DFT results

compound; space group; case; functional; result; experiment
LaAg2; Fd-3m; -; vdW-DF-C09; density of states within about 0.4 eV of the Fermi energy 0.992 states/eV per atom; -
γ-SnF2(001) slab; P41212; 10.2 Å film; LAK; calculated bandgap 3.15 eV; -
wurtzite GaP; P63mc; -; HSE06@PBE; calculated bandgap 2.16 eV; GaP (wurtzite, P63mc): band gap = 2.13 eV (nanostructure, 4 K)
In2SeS; R3m; free-standing 2D crystal, 2 layers; PBE+D3(BJ); cleavage energy Ecl 0.31 J m⁻²; -